{"compound": "NaCd2F5", "space_group": "C2/c", "method": "r²SCAN", "magnetization M [μ_B/atom]": 0.00}
{"compound": "NaGe3P3", "space_group": "Pmc2_1, #26", "method": "GGA-PBE", "magnetization M [μ_B/atom]": 0.00}
{"compound": "GdTaB4", "space_group": "P6/mmm, #191", "method": "r²SCAN", "V/N [Å3/atom]": 10.5}
{"compound": "MnVI5", "space_group": "P-1, #2", "method": "r2SCAN+U+rVV10", "site magnetic moment (max.) [μB]": 4.59, "saturation magnetisation μ_0M_s [T]": 0.34, "magnetic energy difference ΔE = E_other − EFM (lowest-energy other order) [meV per magnetic atom]": 1}
{"compound": "K4LiTlO4", "space_group": "I222, #23", "method": "r²SCAN", "ΔEf [eV atom⁻¹]": -1.33}
{"compound": "Co5H3", "space_group": "C2/m, #12", "method": "GGA-PBE", "V/N [Å3/atom]": 7.5}
{"compound": "SrCuFe2O5", "space_group": "Cmcm, #63", "method": "r2SCAN+U", "density [g/cm^3]": 5.67, "E_hull (compound itself excluded from the hull) [meV atom⁻¹]": 54}
{"compound": "CaMnGe", "space_group": "P4/nmm, #129", "method": "r2SCAN+rVV10", "magnetization M [μ_B/atom]": 0.00}
{"compound": "LiBeN", "space_group": "Pnma, #62", "method": "r2SCAN+rVV10", "V/N [Å3/atom]": 6.6, "experiment": "LiBeN (P21/c): volume 8.58 Å³/atom (diffraction)"}
{"compound": "CsLi3(N3)4", "space_group": "C2, #5", "method": "r²SCAN", "calculated lowest direct bandgap [eV]": 4.76}
{"compound": "FeAl3O6", "space_group": "R3, #146", "method": "r2SCAN+U, from the elastic constants", "longitudinal sound velocity vl (polycrystalline average) [km s⁻¹]": 9.96, "S-wave velocity VS of the polycrystalline aggregate [km s⁻¹]": 5.67, "Debye temperature (TD) derived from the elastic tensor [K]": 902}
{"compound": "Na4WO5", "space_group": "P-1, #2", "method": "GGA-PBE", "magnetization M [μ_B/atom]": 0.00}
{"compound": "Li2CrO3", "space_group": "C2/c, #15", "system": "double counting: following, kelvin: 600", "method": "PBEsol+DMFT at 600 K", "magnetic-ion share of the DOS at whichever edge of that gap has the smaller share [%]": 71}
{"compound": "Na2PdC2", "space_group": "Fddd", "method": "r2SCAN+rVV10", "ΔEf [eV atom⁻¹]": 0.06}
{"compound": "SnIF", "space_group": "Pnma, #62", "method": "r2SCAN+rVV10", "ΔEf [eV atom⁻¹]": -1.46}
{"compound": "Mn2Ta2O9", "space_group": "C2/m, #12", "method": "r2SCAN+U", "calculated lowest direct bandgap [eV]": 2.21}
{"compound": "NiCuZnGa", "space_group": "F-43m, #216", "method": "r²SCAN", "density [g/cm^3]": 8.76, "E_hull (compound itself excluded from the hull) [meV atom⁻¹]": 55, "cohesive energy of the solid [eV atom⁻¹]": 3.43, "density of states at the Fermi level [per eV per atom]": 0.32}
{"compound": "MnFeRh2", "space_group": "Fm-3m, #225", "method": "r²SCAN", "modulus of rigidity (G) [GPa]": 103, "Young's modulus E [GPa]": 263}
{"compound": "Gd2BeB7", "space_group": "Pmc2_1, #26", "method": "GGA-PBE", "V/N [Å3/atom]": 10.9}
{"compound": "CrO (chromium(II) oxide)", "space_group": "R-3m, #166", "method": "r²SCAN", "calculated E_gap [eV]": 0.00}
{"compound": "CaCuN", "space_group": "I4/mmm, #139", "method": "r²SCAN", "density [g/cm^3]": 4.05, "E_hull (compound itself excluded from the hull) [meV atom⁻¹]": -58, "cohesive energy of the solid [eV atom⁻¹]": 4.24}
{"compound": "Cs5AuSe2", "space_group": "Imm2", "method": "HSE", "ΔEf [eV atom⁻¹]": -0.91}
{"compound": "RbK2FeO4", "space_group": "Fmm2, #42", "method": "r²SCAN", "site magnetic moment (max.) [μB]": 2.05, "saturation magnetisation μ_0M_s [T]": 0.00, "magnetic energy difference ΔE = E_other − EFM (lowest-energy other order) [meV per magnetic atom]": -4}
{"compound": "LuTaW2B8", "space_group": "P6/mmm, #191", "method": "r²SCAN", "density [g/cm^3]": 12.09, "cohesive energy of the solid [eV atom⁻¹]": 6.94, "density of states at the Fermi level [per eV per atom]": 0.32}